ZrTiSi4 (space group No. 22) was studied in DFT-PBEsol, where its DOS near E_F (about ±0.2 eV) equals 0.350 states/eV per atom, its direction-averaged Drude plasma frequency equals 5.245 eV and its direction-averaged ρλ equals 12.42 10⁻¹⁶ Ω m².

YRu2Ge2 (space group No. 139) was studied in DFT (LDA), where its DOS near E_F (about ±0.2 eV) equals 0.554 states/eV per atom.

When Pt (Fm-3m) at ambient pressure is measured, the plasma energy is 5.15 eV (Drude fit by eye to infrared optical constants). Pt (at 10 GPa) was studied in DFT-PBE, where its DOS near E_F (about ±0.2 eV) equals 1.680 states/eV per atom, its Fermi-surface average of v_F equals 4.569 10⁵ m/s, its direction-averaged Drude plasma frequency equals 9.185 eV and its direction-averaged ρλ equals 3.389 10⁻¹⁶ Ω m².

Within DFT-PBE, AlB2-type TaB2 (-2% biaxial strain in the (11-20) plane) is found to have a DOS near E_F (about ±0.2 eV) of 0.324 states/eV per atom, a Fermi-surface average of v_F of 8.859 10⁵ m/s, a strain energy per atom of 14.75 meV atom⁻¹ and a direction-averaged in-plane stress σ_ip (positive for tension) of -13.57 GPa.

TiTaNb2 (space group No. 99) was studied in DFT-r2SCAN, where its DOS near E_F (about ±0.2 eV) equals 1.542 states/eV per atom, its Fermi-surface average of v_F equals 3.971 10⁵ m/s, its direction-averaged Drude plasma frequency equals 6.785 eV, its ab-plane unscreened plasma frequency equals 7.119 eV, its c-axis Drude plasma frequency equals 6.063 eV and its direction-averaged ρλ equals 5.103 10⁻¹⁶ Ω m².

SbI (space group No. 194) was studied in DFT-PBEsol, where its DOS near E_F (about ±0.2 eV) equals 0.543 states/eV per atom.

Measurements on Pd (Fm-3m) find a plasma energy of 5.67 eV (from infrared Drude fit, optical). Within DFT-PBE, Pd (space group Fm-3m) is found to have a DOS near E_F (about ±0.2 eV) of 2.126 states/eV per atom, a Fermi-surface average of v_F of 2.934 10⁵ m/s, a direction-averaged Drude plasma frequency of 7.430 eV and a direction-averaged ρλ of 4.144 10⁻¹⁶ Ω m².

Within DFT-PBE, Ti2MoCN2 (space group No. 156) (on the lattice of Ti2HfCN2) is found to have a DOS near E_F (about ±0.2 eV) of 0.520 states/eV per atom.

Within DFT (LDA), RuCu2Al3 (space group No. 123) is found to have a DOS near E_F (about ±0.2 eV) of 0.204 states/eV per atom.

LaGa2 (space group No. 191) (on the lattice of YGa2) was studied in revPBE, where its DOS near E_F (about ±0.2 eV) equals 0.604 states/eV per atom and its Fermi-surface average of v_F equals 4.309 10⁵ m/s.

rutile IrO2 (-1.5% biaxial strain in the (100) plane) was studied in DFT-r2SCAN, where its DOS near E_F (about ±0.2 eV) equals 0.473 states/eV per atom, its direction-averaged Drude plasma frequency equals 3.947 eV, its direction-averaged ρλ equals 11.84 10⁻¹⁶ Ω m², its strain energy per atom equals 5.286 meV atom⁻¹ and its direction-averaged in-plane stress σ_ip (positive for tension) equals -5.324 GPa.

rutile-type RhO2 was studied in PBEsol+SOC, where its DOS near E_F (about ±0.2 eV) equals 0.597 states/eV per atom.

GaAlAs2 (space group No. 166) was studied in DFT (LDA), where its DOS near E_F (about ±0.2 eV) equals 0.496 states/eV per atom and its Fermi-surface average of v_F equals 7.526 10⁵ m/s.

Within r2SCAN+rVV10, A15 V3Pt (space group No. 223) is found to have a DOS near E_F (about ±0.2 eV) of 1.312 states/eV per atom.

AgNiAl3 (space group No. 156) was studied in DFT-r2SCAN, where its DOS near E_F (about ±0.2 eV) equals 0.186 states/eV per atom.

Within RPBE, delta′-NbN (space group P63/mmc) (at 4 GPa) is found to have a DOS near E_F (about ±0.2 eV) of 0.212 states/eV per atom and a Fermi-surface average of v_F of 4.301 10⁵ m/s.

Within DFT-PBE, WSi2C3 (space group No. 156) is found to have a DOS near E_F (about ±0.2 eV) of 0.258 states/eV per atom.

CaSi2 (space group No. 225) was studied in WC, where its DOS near E_F (about ±0.2 eV) equals 0.425 states/eV per atom and its Fermi-surface average of v_F equals 6.140 10⁵ m/s.

Within DFT-PBEsol, WRu2In (space group No. 225) is found to have a DOS near E_F (about ±0.2 eV) of 1.190 states/eV per atom and a Fermi-surface average of v_F of 2.142 10⁵ m/s.

Mo2RuCu (space group No. 99) (on the lattice of Ti2RuCu) was studied in r2SCAN+D3(BJ), where its DOS near E_F (about ±0.2 eV) equals 0.961 states/eV per atom and its Fermi-surface average of v_F equals 2.660 10⁵ m/s.

Within DFT-PBE, hcp Mg (space group P63/mmc) (at 8 GPa) is found to have a DOS near E_F (about ±0.2 eV) of 0.365 states/eV per atom, a Fermi-surface average of v_F of 9.688 10⁵ m/s, a direction-averaged Drude plasma frequency of 7.597 eV, an ab-plane unscreened plasma frequency of 7.439 eV, a c-axis Drude plasma frequency of 7.903 eV and a direction-averaged ρλ of 9.625 10⁻¹⁶ Ω m².

Within DFT (LDA), Ni3Si (space group Pm-3m) (-2.4% uniaxial strain along [110], other dimensions held) (remark: doubtful) is found to have a DOS near E_F (about ±0.2 eV) of 0.428 states/eV per atom.

Within vdW-DF-cx, AlB2-type ZrB2 is found to have a DOS near E_F (about ±0.2 eV) of 0.103 states/eV per atom, a direction-averaged Drude plasma frequency of 4.388 eV, an ab-plane unscreened plasma frequency of 4.454 eV, a c-axis Drude plasma frequency of 4.253 eV, a direction-averaged ρλ of 23.18 10⁻¹⁶ Ω m² and a basal-plane resistivity scaling figure of merit (ρ_0λ) of 22.41 10⁻¹⁶ Ω m².

Within DFT-PBEsol, LaZn (space group No. 221) is found to have a DOS near E_F (about ±0.2 eV) of 1.005 states/eV per atom, a Fermi-surface average of v_F of 4.412 10⁵ m/s, a direction-averaged Drude plasma frequency of 5.095 eV and a direction-averaged ρλ of 10.57 10⁻¹⁶ Ω m².

Within DFT-PBEsol, Ti2Ag (space group No. 139) (+1.5% biaxial strain in the (001) plane) is found to have a DOS near E_F (about ±0.2 eV) of 0.601 states/eV per atom, a Fermi-surface average of v_F of 3.590 10⁵ m/s, a direction-averaged Drude plasma frequency of 3.863 eV, an ab-plane unscreened plasma frequency of 3.530 eV, a c-axis Drude plasma frequency of 4.453 eV and a direction-averaged ρλ of 14.66 10⁻¹⁶ Ω m².

Within DFT-PBEsol, Mo2GeSi3 (space group No. 99) is found to have a DOS near E_F (about ±0.2 eV) of 0.101 states/eV per atom, a VRH shear modulus G of 177.1 GPa, a Hill-averaged Young's modulus of 414.1 GPa, a C11 of 392.5 GPa, a C12 of 121.8 GPa and a C13 of 94.01 GPa.

Within revPBE+D3(BJ), CaSn2Ge2 (space group No. 164) is found to have a DOS near E_F (about ±0.2 eV) of 0.272 states/eV per atom.

TiRu3 (space group I4/mmm) was studied in PBE+SOC, where its DOS near E_F (about ±0.2 eV) equals 1.268 states/eV per atom and its Fermi-surface average of v_F equals 3.283 10⁵ m/s.

Within WC, Ti2AlN MAX phase (+2.4% biaxial strain in the (0001) plane, other dimensions held) is found to have a DOS near E_F (about ±0.2 eV) of 0.494 states/eV per atom, a strain energy per atom of 17.03 meV atom⁻¹ and a direction-averaged in-plane stress σ_ip (positive for tension) of 8.617 GPa.

hexagonal TiB2 (+2% biaxial strain in the (0001) plane, other dimensions held) was studied in WC, where its DOS near E_F (about ±0.2 eV) equals 0.131 states/eV per atom.

CaGe (space group Cmcm) was studied in DFT-r2SCAN, where its DOS near E_F (about ±0.2 eV) equals 0.358 states/eV per atom and its Fermi-surface average of v_F equals 4.531 10⁵ m/s.

Ti2CuAl (space group I4/mmm) was studied in DFT-r2SCAN, where its DOS near E_F (about ±0.2 eV) equals 1.094 states/eV per atom, its Fermi-surface average of v_F equals 3.327 10⁵ m/s, its direction-averaged Drude plasma frequency equals 5.119 eV, its ab-plane unscreened plasma frequency equals 5.437 eV, its c-axis Drude plasma frequency equals 4.413 eV and its direction-averaged ρλ equals 7.314 10⁻¹⁶ Ω m².